r2SCAN gives Mg₂Cd₃AgCu₂ (C222, orthorhombic) a mean density of states in a window of roughly ±0.2 eV centred on EF of 0.216 states/eV per atom.
r2SCAN predicts that Ti4Mn2Rh4Au2Al3Ga (Fmm2) (-1.5% uniaxial strain along [010]) has a longest Al–X distance (X = first-shell neighbor) of 3.391 angstrom and a mean lateral strain ε_lat of 0.525 %.
r²SCAN+D3(BJ)-ATM gives Na₂H₁₁PO₈ (Pmn2₁, orthorhombic) (+3% axial strain along [100] at fixed cross-section) an energy relative to the unstrained structure of 1.365 meV/atom and a uniaxial stress (tension positive) of 1.529 GPa.
PBEsol predicts that delafossite copper indium oxide has a volume per atom of 13.6 A^3/atom. Experimentally, CuInO2 (R-3m) has a volume of 13.60 Å³/atom (diffraction).
HSE06 predicts that SnGe₃Se₃Te (Amm2, orthorhombic) (biaxially strained by +2% in the (100) plane) has a longest Se–X distance (X = first-shell neighbor) of 3.500 angstrom and an ε⊥ (normal to the (100) plane) of -0.986 %.
WC gives NiAs-type MgTe (P63/mmc) a calculated Eg of 0.87 eV. Experiment gives MgTe (F-43m) a band gap of 3.6 eV.
r²SCAN-L predicts that Zr₂MnRh (Immm, orthorhombic) has a mean density of states in a window of roughly ±0.4 eV centred on EF of 0.577 states/eV per atom.
MACE-MPA-0 (machine-learned potential) gives Fe₆C₃N₂ (R3̄m, rhombohedral) (cell parameters taken from Al₆C₃N₂) a K0 of 93 GPa.
r2SCAN predicts that pyrochlore bismuth stannate (Fd3̄m, cubic) (biaxially strained by -1% in the (110) plane) has an energy relative to the unstrained structure of 2.778 meV/atom and a direction-averaged in-plane stress σip (positive for tension) of -3.048 GPa.
r2SCAN gives TiPdGe (Pnma, orthorhombic) (pressurized to 10 GPa) a volume per atom of 14.7 A^3/atom. In the lab, TiPdGe (P-62m) at ambient pressure shows a volume of 15.52 Å³/atom (293 K, diffraction).
MACE-MPA-0 (machine-learned potential) predicts that TaCoIr (P6₃/mmc, hexagonal) has a volume per atom of 14.0 A^3/atom.
HSE06 predicts that TiZnGa₂ (P4/mmm, tetragonal) has a volume per atom of 15.0 A^3/atom.
PET-OMat-S (machine-learned potential) predicts that CrFe₅Ga₂ (I4/mmm, tetragonal) has a Voigt–Reuss–Hill shear modulus of 74.78 GPa, a Hill-averaged Young's modulus of 192.2 GPa, a stiffness matrix element C11 of 287.0 GPa, a stiffness matrix element C12 of 22.66 GPa, a stiffness matrix element C13 of 130.1 GPa and a stiffness matrix element C33 of 203.6 GPa.
r2SCAN predicts that Mg₂MnWO₆ (P2₁/c, monoclinic) (ferromagnetic order) has a formation energy of -2.54 eV atom⁻¹.
PBEsol gives Pt₂PdNi₃ (P3m1, trigonal) a transverse sound velocity vt of the polycrystalline aggregate of 2.567 km/s and a Debye temperature derived from elastic moduli of 364.6 K.
LDA predicts that B2 PdAl (biaxially strained by +1.6% in the (001) plane) (remark: doubtful: the k-mesh, or the interpolation on it, may be too coarse) has a volume per atom of 13.9 A^3/atom.